r2SCAN run on SrPd2Bi2 [#2], neutral Pd_i defect, simulation box of 30 atoms finished: largest displacement of a host atom = 0.388 Å
PBEsol run on Sr2Ag6In [P-3m1], (11-20) surface, 12.3 Å film finished: surface energy per unit area = 0.84 J m-2
LDA run on Ga2Te5 [#87], Ru_Ga defect, 1 out of 8 (remark: doubtful: it includes the strain energy of another functional's geometry) finished: ΔE_sub = 2.38 eV
r2SCAN run on La3Cu (100) [#44], slab thickness = 5.4 Å (remark: doubtful) finished: near-Fermi-level density of states (DOS, window half-width ≈ 0.2 eV) = 1.462 states/eV per atom
AM05 run on Rb2TeO2F4 [#87], Ba_Rb defect, 1 out of 8 (remark: doubtful: it includes the strain energy of another functional's geometry) finished: ΔE_sub = -1.66 eV
rev-vdW-DF2 run on CaPtPdIn [F-43m] (remark: doubtful: it includes the strain energy of another functional's geometry) finished: heat of formation = -0.65 eV atom⁻¹
AM05 run on RuAgO4 [#15] finished: near-Fermi-level density of states (DOS, window half-width ≈ 0.4 eV) = 0.495 states/eV per atom
WC run on Ti4GeC2Bi [P-6m2], neutral Bi-on-Ti antisite (site 2 of 2), 32-atom cell finished: near-Fermi-level density of states (DOS, window half-width ≈ 0.4 eV) = 0.602 states/eV per atom
r2SCAN run on InAl4PAs4 [#44], Mg_Al defect (site 2 of 4), 1 out of 20 finished: lattice parameter a = 4.041 Å, unit-cell parameter b = 4.053 Å, unit-cell parameter c = 28.74 Å, average nearest-neighbor distance at the 4-coordinate dopant site = 2.569 Å, per-atom volume change ΔV/V0 = 0.607 %
MS0 run on 2H-TaSe2 (remark: doubtful: the cell's symmetry or starting geometry may have kept it from a lower structure) finished: near-Fermi-level density of states (DOS, window half-width ≈ 0.4 eV) = 0.633 states/eV per atom
HSE06+D3(BJ) run on TiTe2 [#186], 2D sheet, 4 layers thick finished: near-Fermi-level density of states (DOS, window half-width ≈ 0.2 eV) = 0.311 states/eV per atom
PET-MAD-S 1.6+D3(BJ) (machine-learned potential) run on HfNAt [Pmmn] finished: V/N = 24.5 Å³/atom
WC run on Rb2PdCl3I [Amm2], (110) surface, 8.2 Å film finished: ionization energy = 5.17 eV
PBEsol run on MgYAg [#189] finished: V/N = 22.7 Å³/atom [experiment: volume = 23.37 Å³/atom (diffraction)]
PET-OMat-S (machine-learned potential) run on Ti2CrCN2 [#107] (remark: not the ground state) finished: G_VRH = 146.6 GPa, Young's modulus (Voigt–Reuss–Hill average) = 365.4 GPa, elastic modulus C11 = 424.7 GPa, elastic modulus C12 = 169.3 GPa, elastic modulus C13 = 117.5 GPa, elastic modulus C33 = 506.8 GPa
HSE06 run on Sr4Mg2Bi3P [#8] finished: computed electronic band gap = 0.95 eV
MS2 run on AcHO2 (100) [#4], slab thickness = 17.0 Å finished: ionization energy = 4.55 eV
PBEsol run on LuCuIn [P-62m], (10-10) surface, 18.9 Å film finished: near-Fermi-level density of states (DOS, window half-width ≈ 0.2 eV) = 0.554 states/eV per atom
GAM run on Tl2Pb2Se3 [#12] finished: electron effective mass m* = 0.19 m0
HSE06 run on La6AuGa [#12], Zn_Au defect, 1 out of 4 finished: ΔE_sub = 0.80 eV
r2SCAN+rVV10 run on ZnVO3 [Cmcm], (010) surface, 5.1 Å film finished: largest atomic spin magnetic moment = 0.742 μB
HSE06 run on MgScGa [#157], neutral V_Mg defect, pure-element reservoirs, 27-atom supercell (remark: doubtful: it includes the strain energy of another functional's geometry) finished: ΔEf = 1.65 eV
r2SCAN run on FrRb4H5 (100) [#71], slab thickness = 6.4 Å finished: surface energy per unit area = 0.28 J m-2
BEEF-vdW run on ScTiGe4 [Amm2] (remark: doubtful: it includes the strain energy of another functional's geometry) finished: heat of formation = -0.44 eV atom⁻¹